Calculated properties

paraelectric hexagonal yttrium manganate by LDA+U => net magnetization 0.80 μ_B/atom [measured: YMnO3 (hexagonal, P63cm): saturation moment per atom = 0.04 μB (in a saturating field, average per Mn over oxygen-deficient strained film on Al2O3 with coexisting ferromagnetic and antiferromagnetic regions, SQUID magnetometry)]
TiTaO4 (space group Cmmm, #65) by rSCAN => net magnetization 0.14 μ_B/atom
La3FeAl2O9 (space group P4/mmm, #123), +2% (110) biaxial strain by DFT-PBEsol => net magnetization 0.16 μ_B/atom
dichromium tritelluride (Cr2Te3) (space group R-3, #148), +2.4% strain applied along the [0001] axis by DFT-HSE06 => net magnetization 0.02 μ_B/atom [measured: unstrained CrTe1.5 (alloy, P-31c): saturation moment per atom = 0.72 μB (5 K, magnetisation isotherm)]
DyBi2O4F (space group P4/mmm) by DFT-PBEsol => net magnetization 0.63 μ_B/atom
WReSSe3 (space group P3m1, #156) by PBE+D3(BJ) => net magnetization 0.06 μ_B/atom
Cr2SbTe (space group P-6m2, #187) by DFT-PBEsol => net magnetization 1.48 μ_B/atom
Ni7Au (space group Fm-3m, #225), using the CuNi7 cell parameters by DFT-r2SCAN => net magnetization 0.60 μ_B/atom
CoNiAl2 (space group P4/mmm, #123), -1.2% (110) biaxial strain by DFT-PBEsol => net magnetization 0.06 μ_B/atom
FePtNi6 (space group Pmm2, #25), -1% (001) biaxial strain by DFT-PBEsol => net magnetization 0.89 μ_B/atom
BaSrFeBiO6 (space group F-43m) by DFT-PBE (remark: not the ground state) => net magnetization 0.30 μ_B/atom
GaVTe4 (space group P-6m2, #187) by PBE+D3(BJ) (remark: doubtful: the cell's symmetry or starting geometry may have kept it from a lower structure) => net magnetization 0.14 μ_B/atom
VFe6Co5 (space group Cmmm, #65) by DFT-PBE (remark: doubtful) => net magnetization 1.91 μ_B/atom
Mn2PBr (space group P3m1, #156) by DFT-HSE06 => net magnetization 0.00 μ_B/atom
Ce3TaO6Cl3 (space group P6_3/m, #176), +2.4% biaxial (0001) strain at constant perpendicular cell length by DFT-PBEsol => net magnetization 0.15 μ_B/atom
Cs2CuF6 (space group Fm-3m, #225), -1.5% (001) biaxial strain by rSCAN => net magnetization 0.11 μ_B/atom